First-principles data

Formula  Symmetry  Case  Method  Remark  Result  observed
ZnCdW2O8  P2  +0.8% uniaxial strain along [100]  DFT (PBE)  -  calculated band-gap energy 2.9 eV  -
Sb3InO4Se2  Amm2  at 16 GPa  DFT (PBEsol)  -  maximum distance from O to its first-shell neighbors 2.556 angstrom; volumetric strain -13.11 %  -
AlB₅P₆  P6̄2m  at 2 GPa  PBE+D3(BJ)  -  volume per atom 15 Å3/atom  -
HfTi₂N₃  P3̄m1  -  PET-OMAD-S (machine-learned potential)  -  shear modulus (VRH average) 154.7 GPa; isotropic Young's modulus in the Voigt–Reuss–Hill (VRH) scheme 385.9 GPa; c11 439.8 GPa; c12 125.2 GPa; c13 185.2 GPa; c33 419.0 GPa  -
LaBiGa₂O₆  P3̄m1  -  MACE-MPA-0 (machine-learned potential)  -  shear modulus (VRH average) 45.52 GPa; isotropic Young's modulus in the Voigt–Reuss–Hill (VRH) scheme 122.9 GPa; c11 158.4 GPa; c12 103.6 GPa; c13 132.4 GPa; c33 227.7 GPa  -
CdPbP₂  P4̄m2  at 2 GPa  DFT (PBE)  -  volume per atom 27 Å3/atom  -
ZrMoRu2N2  P4mm  -  DFT-LDA  -  unit-cell edge length a 2.964 angstrom; c lattice constant 8.395 angstrom; mass density 9.395 g/cm^3; mean nearest-neighbour (NN) spacing 2.052 angstrom  -
theta-Al₂O₃  -  -  GW (G₀W₀@PBE)  -  calculated band-gap energy 7.2 eV  band gap = 7.4 eV (θ)
MoVF₆Cl₂  Fm3̄m  -  DFT (PBE)  not the ground state  unit-cell edge length a 8.163 angstrom; mass density 4.051 g/cm^3; mean nearest-neighbour (NN) spacing 2.169 angstrom  -
w-InN  -  -  DFT (PBE)  doubtful  c44 46.21 GPa; Poisson's ratio (Hill) 0.315; estimated Vickers hardness (empirical correlation) 7.895 GPa; longitudinal sound velocity v_l (polycrystalline) 5.379 km s⁻¹; polycrystalline shear wave velocity 2.794 km s⁻¹; Debye temperature from elastic constants 369.7 K  Knoop hardness = 1140 kgf/mm², or 11.18 GPa (wurtzite), Debye temperature = 660 K (298 K); InN (P63mc): C44 = 55 GPa (film, grazing-incidence inelastic x-ray scattering)
ZrHfO₄  P2₁/m  at 6 GPa  GLLB-SC  -  calculated band-gap energy 7.4 eV  -
anatase TiO2  I41/amd  -1% uniaxial strain along [001]  revPBE  -  calculated minimum direct energy gap 2.363 eV  unstrained TiO2 (anatase, I41/amd): smallest direct gap = 3.98 eV (experiment quoted from earlier work)
Sn₃SSe₅  P3m1  -3% uniaxial strain along [0001]  DFT-LDA  -  calculated band-gap energy 0.2 eV  unstrained Sn3SSe5 (alloy, P-3m1): optical gap = 1.41 eV (300 K, piezoreflectance)
CuAl₃  P3̄m1  -  PET-OMAD-S (machine-learned potential)  -  c44 24.61 GPa; Poisson's ratio (Hill) 0.354; longitudinal sound velocity v_l (polycrystalline) 5.547 km s⁻¹; polycrystalline shear wave velocity 2.640 km s⁻¹; Debye temperature from elastic constants 360.5 K  -
In₄TeS₃  -  two-dimensional crystal, +1% biaxial strain in its plane  DFT (PBE)  -  calculated band-gap energy 1.7 eV  -
InAlN2  P3m1  -  LDA (VWN)  -  effective mass of electrons 0.14 m_e  -